Experiment gives RbCl (Fm-3m) a volume of 35.60 Å³/atom (diffraction). At the PBE+D3 level, B1 RbCl shows a cell volume per atom of 38.4 Å³ per atom.
At the GGA-PBEsol level, hexagonal MoTiN2 (No. 187) shows a cell volume per atom of 9.6 Å³ per atom.
Measurements on unstrained Na2Te (Fm-3m) find a volume of 32.42 Å³/atom (diffraction). At the GGA-PBEsol level, antifluorite Na2Te (+1.6% uniaxial strain along [110]) shows a cell volume per atom of 31.9 Å³ per atom.
When Ge (Fd-3m) at ambient pressure is measured, the volume is 22.63 Å³/atom (298 K, diffraction). According to GFN1-xTB (tight binding), hexagonal-diamond Ge (at 3 GPa) has a cell volume per atom of 23.4 Å³ per atom.
According to AM05, cubic CdBa (No. 221) has a cell volume per atom of 35.3 Å³ per atom.
Experiment gives KCl (Fm-3m) a volume of 31.15 Å³/atom (diffraction). At the GGA-PBE level, sylvite (KCl) shows a cell volume per atom of 32.3 Å³ per atom.
When Y (P63/mmc) is measured, the volume is 33.18 Å³/atom (diffraction). According to GGA-PBE, hexagonal close-packed Y has a cell volume per atom of 33.0 Å³ per atom.
Experimentally, unstrained RuTi (Pm-3m) has a volume of 14.42 Å³/atom (diffraction). At the GGA-PBE level, B2 RuTi (+1% biaxial strain in the (001) plane) shows a cell volume per atom of 14.8 Å³ per atom.
In the lab, unstrained CuPd (Pm-3m) shows a volume of 13.34 Å³/atom (diffraction). At the GGA-PBEsol level, B2 CuPd (+2% uniaxial strain along [110]) shows a cell volume per atom of 13.1 Å³ per atom.
When unstrained ZnSe (F-43m) is measured, the volume is 22.55 Å³/atom (diffraction). At the Stillinger-Weber (force field) level, zinc-blende ZnSe (No. 216) (+2% uniaxial strain along [111]) shows a cell volume per atom of 23.0 Å³ per atom.
According to GGA-PBE, trigonal GaYN2 (No. 156) (-3% biaxial strain in the (0001) plane) has a cell volume per atom of 14.7 Å³ per atom.
According to GGA-PBEsol, cubic FeVSb (No. 216) has a cell volume per atom of 15.6 Å³ per atom.
At the GGA-PBEsol level, ScCu2Al (Fm-3m) shows a cell volume per atom of 14.4 Å³ per atom.
According to GGA-PBEsol, InTi2C MAX phase has a cell volume per atom of 14.7 Å³ per atom.
Experiment gives InN (P63mc) a volume of 15.39 Å³/atom (diffraction). At the GGA-PBEsol level, rock-salt InN (No. 225) shows a cell volume per atom of 12.5 Å³ per atom.
According to LDA, rhombohedral MgGeS3 (No. 148) has a cell volume per atom of 18.3 Å³ per atom.
In the lab, unstrained Mg2BaSb2 (P-3m1) shows a volume of 31.92 Å³/atom (diffraction). At the PBE+D3 level, trigonal Mg2BaSb2 (No. 164) (-1.6% biaxial strain in the (0001) plane) shows a cell volume per atom of 31.5 Å³ per atom.
At the r²SCAN+D3(BJ)-ATM level, hexagonal SnAuLa (No. 186) shows a cell volume per atom of 26.0 Å³ per atom.
In the lab, unstrained Ir (Fm-3m) shows a volume of 14.15 Å³/atom (diffraction). At the GGA-PBEsol level, fcc Ir (No. 225) (+3% biaxial strain in the (001) plane) shows a cell volume per atom of 14.6 Å³ per atom.
According to GGA-PBE, trigonal Al2GaAs3 (No. 156) has a cell volume per atom of 23.7 Å³ per atom.
In experiments on BaS (Fm-3m), the volume is 32.58 Å³/atom (diffraction). At the GGA-PBE level, rock-salt BaS (No. 225) shows a cell volume per atom of 33.2 Å³ per atom.
According to GGA-PBEsol, Ga2AlSb3 (I-4m2) has a cell volume per atom of 28.8 Å³ per atom.
In experiments on SnO2 (P42/mnm), the volume is 11.91 Å³/atom (diffraction). According to vdW-DF-cx, anatase-type SnO2 has a cell volume per atom of 14.2 Å³ per atom.
When NbAs (I41md) is measured, the volume is 17.39 Å³/atom (diffraction). At the GGA-PBE level, tetragonal NbAs (No. 109) shows a cell volume per atom of 17.7 Å³ per atom.
Experimentally, Ta3Au (Pm-3n) has a volume of 17.78 Å³/atom (diffraction). According to PET-OMAD-S (machine-learned potential), A15 Ta3Au (Pm-3n) has a cell volume per atom of 17.3 Å³ per atom.
In experiments on ZnPt (P4/mmm), the volume is 14.40 Å³/atom (diffraction). According to PET-MAD-S 1.6 (machine-learned potential), L10 ZnPt (No. 123) has a cell volume per atom of 14.2 Å³ per atom.
In the lab, Cu (Fm-3m) shows a volume of 11.79 Å³/atom (293 K, diffraction). At the r²SCAN level, Cu (Fm-3m) shows a cell volume per atom of 11.4 Å³ per atom.
At the GGA-PBE level, hexagonal ordered Mg0.5Zn0.5Te (No. 186) shows a cell volume per atom of 32.9 Å³ per atom.
Measurements on unstrained GeTe (Fm-3m) find a volume of 27.16 Å³/atom (diffraction). According to GGA-PBE, α-GeTe (No. 160) (-1% biaxial strain in the (0001) plane) has a cell volume per atom of 28.2 Å³ per atom.
Experiment gives CaCN2 (R-3m) a volume of 14.54 Å³/atom (diffraction). According to PET-MAD-S 1.6 (machine-learned potential), rhombohedral CaCN2 (No. 166) has a cell volume per atom of 14.7 Å³ per atom.
According to PET-OMat-S (machine-learned potential), tetragonal ordered Al0.25Ga0.75P (No. 121) has a cell volume per atom of 20.9 Å³ per atom.
According to GGA-PBEsol, tetragonal PbBaF4 (No. 123) (remark: doubtful) has a cell volume per atom of 18.1 Å³ per atom.